MgO (space group Fm-3m) | revTPSS | V/N 9.4 Å3/atom [measured: volume = 9.35 Å³/atom (300 K, diffraction)]